| Crystal | Symmetry | Theory | Cell volume per atom [A^3/atom] | lab value |
|---|---|---|---|---|
| titanium(III) oxychloride | Pmmn | r²SCANh | 17.7 | volume 17.14 Å³/atom (diffraction) |
| PbCl2-type ThS2 | Pnma | r²SCAN0 | 22.5 | volume 22.29 Å³/atom (diffraction) |